{"compound": "monoclinic Ga3Na5F14", "space_group": "P21/c", "method": "DFT-r2SCAN", "average volume per atom [A^3/atom]": 12.2, "experiment": "volume 12.42 Å³/atom (293 K, diffraction)"}